Calculations on ordered Ag2Sn0.25Ge0.75 (P1, #1) with SevenNet-l3i5 (machine-learned potential) yield a transverse speed of sound in a polycrystal of 0.863 km/s and an elastic Debye temperature of 110.0 K. Calculations on Ni2PdSn (P4/mmm, #123) with SCAN+rVV10 yield a mean Fermi velocity of 1.694 10⁵ m/s. Calculations on AlW (P4/nmm, #129) with WC yield a density of states within about 0.2 eV of the Fermi level of 0.474 states/eV per atom and a mean Fermi velocity of 4.576 10⁵ m/s. With B1WC, we obtain for Mg3Mn3Se4Te2 (P3m1) (+3% biaxial strain in the (0001) plane) (remark: not the ground state) a magnetic moment of 1.25 μB per atom. In experiments on BN (F-43m), the band gap is 6.1 eV (zinc blende, indirect). Calculations on boron nitride (F-43m, #216) with HSE06 hybrid DFT yield a calculated band gap of 5.90 eV. With HSE06 hybrid DFT, we obtain for K2PdS3 (C2/m, #12) a calculated band gap of 1.41 eV. Experiment gives unstrained MnPd (P4/mmm) a band gap of 0 eV (metallic, no gap). Calculations on B2 MnPd (Pm-3m) (+5.4% shear strain between [110] and [001]) with DFT (PBEsol) (remark: not the ground state) yield a calculated band gap of 0.00 eV. Measurements on CdPSe3 (R-3) find a band gap of 2.29 eV. With HSE06+D3(BJ), we obtain for CdPSe3 (R-3, #148) a calculated band gap of 2.29 eV. Calculations on γ-H4IN with DFT-LDA yield a lowest optical phonon at the zone centre (negative if imaginary) of 56.54 cm⁻¹. Calculations on AgLaY4 (P4/mmm, #123) with HSE06 hybrid DFT yield a formation energy of -0.07 eV per atom. Calculations on AuLuO2 (R-3m, #166) with r2SCAN meta-GGA yield a formation energy of -2.45 eV per atom. With DFT (PBEsol), we obtain for BeCd2S4Zn (R3m, #160) a formation energy of -0.71 eV per atom. With DFT (PBEsol), we obtain for IrPt7 (Fm-3m, #225) a formation energy of 0.04 eV per atom. With SevenNet-l3i5 (machine-learned potential), we obtain for Hf4CoAg (P4/mmm) a formation energy of -0.19 eV per atom. Calculations on MoV5 (P-3m1, #164) (under biaxial strain of -1.2% in the (0001) plane) with HISS (remark: doubtful: it relaxed to a cell whose proportions differ from the given one's by over 8%; without LO-TO splitting) yield a highest zone-center phonon of 311 cm⁻¹. Calculations on GaInMnTe4 (I-4, #82) with r2SCAN meta-GGA (remark: not the ground state) yield a formation energy of -0.49 eV per atom. With DFT (PBEsol), we obtain for Ba2Ni2Pt (P-3m1, #164) an elastic constant C33 of 31.75 GPa, an elastic constant C44 of 1.33 GPa, a highest zone-centre vibration of the computed cell of 205.7 cm⁻¹, an energy of mixing from Ba2Ni3 and Ba2Pt3 in the P-3m1 structure of -75.50 meV/atom and a Poisson's ratio (Hill average) of 0.350. When unstrained GaSb (zinc blende, F-43m) is measured, the highest zone-centre phonon is 225.6 cm⁻¹ (Raman scattering). Calculations on zinc-blende GaSb (F-43m) (+3.6% shear strain between [001] and [110]) with DFT (PBEsol) (remark: without LO-TO splitting) yield a highest zone-center phonon of 223 cm⁻¹. Calculations on F4Ra4SeTe (Cmmm, #65) with PET-MAD-S 1.6 (machine-learned potential) yield a transverse speed of sound in a polycrystal of 0.983 km/s and an elastic Debye temperature of 107.4 K. With EV93, we obtain for CCaCsFO3 (P-6m2, #187) an electron effective mass of 0.55 electron masses. With DFT (PBEsol), we obtain for yttrium hexaboride (Pm-3m, #221) a volume of 9.7 Å³ per atom. With GFN1-xTB (tight binding), we obtain for lonsdaleite-type tin a lowest optical phonon at the zone centre (negative if imaginary) of 22.23 cm⁻¹. With PET-OMAD-S (machine-learned potential), we obtain for Na4CdN2 (R-3m) a shear modulus (Hill average) of 21.14 GPa, a Young's modulus (Hill average) of 53.42 GPa, an elastic constant C11 of 62.22 GPa, an elastic constant C12 of 19.84 GPa, an elastic constant C13 of 19.62 GPa and an elastic constant C33 of 105.2 GPa. With AM05, we obtain for Ba3S2Te (P-3m1) a bulk modulus of 38 GPa.